Crystal & Symmetry & Method & Volume [Å³ per atom] & experiment \\
\hline
In4LiP3TeS & Imm2 & r2SCAN+rVV10 & 26.1 & - \\
GdB3O6 (gadolinium metaborate) & C2/m & DFT (r2SCAN) & 11.7 & GdB3O6 (C2/c): volume = 9.81 Å³/atom (diffraction) \\
PbIn3Ni4TiZr3Li3 & R3m & hybrid DFT (HSE06) & 16.1 & - \\
AlInTe5 & Cmc21 & r2SCAN+rVV10 & 34.4 & - \\
Ag2SiP2 & I-42d & DFT (r2SCAN) & 18.4 & - \\
Zr2CN & I41/amd & DFT (r2SCAN) & 12.6 & - \\
MoTaCN & P3m1 & DFT (r2SCAN) & 10.6 & - \\
Mg3K6As4S13 & R3c & hybrid DFT (HSE06) & 28.4 & - \\
Cd3Li2GeTe3Se2S & P1 & r2SCAN+rVV10 & 27.0 & - \\
Li3CaHf8Zr4N16 & I4/mmm & DFT (r2SCAN) & 11.4 & - \\
BeSiB2N4 & I-4 & DFT (r2SCAN) & 7.0 & - \\
MnGe2O6 & P42/mnm & DFT (r2SCAN) & 9.3 & - \\
HgBeGeSiAs4 & I-4 & HSEsol & 21.3 & - \\
TaAu2CuTeSe3 & Cm & DFT (r2SCAN) & 26.9 & - \\
RhSbO4 & I41md & DFT (r2SCAN) & 11.2 & - \\
Ti2La3Ge4N11 & P42bc & DFT (r2SCAN) & 14.6 & - \\
NbCoBiO5 & Pbam & r2SCAN+U & 13.2 & - \\
Ga2Fe3 & R-3m & DFT (r2SCAN) & 13.7 & - \\
Hg2In4Sn3 & I4/mmm & DFT (r2SCAN) & 26.3 & - \\
Ta7Cu6LuO22 & C2 & r2SCAN+U & 11.9 & - \\
CuK3O2 & P41212 & r2SCAN+U & 20.1 & - \\
In27Rb8Sb19 & P-4 & r2SCAN+rVV10 & 33.7 & - \\
AlPO4 (aluminum orthophosphate) & P21 & r2SCAN+rVV10 & 14.6 & AlPO4 (P3221): volume = 12.88 Å³/atom (298 K, diffraction) \\
CuSi2N3 & Cmc21 & r2SCAN+rVV10 & 9.8 & - \\
Sr9HO8 & I4/mmm & r2SCAN+rVV10 & 17.0 & - \\
Be2ZnPo3 & Fdd2 & DFT (r2SCAN) & 27.2 & - \\
La3Sr2C10 & I4/mmm & DFT (r2SCAN) & 17.6 & - \\
2H-copper gallium oxide & - & r2SCAN+U & 10.9 & CuGaO2 (R-3m): volume = 11.32 Å³/atom (diffraction) \\
BaLiN & P4/nmm & r2SCAN+rVV10 & 19.8 & - \\
GaSBr & Pmn21 & HSE06+D3 & 24.8 & - \\
Pt3ZnO6 & Cmmm & DFT (r2SCAN) & 11.2 & - \\
WNbO4 & Cmmm & optB86b-vdW & 11.5 & - \\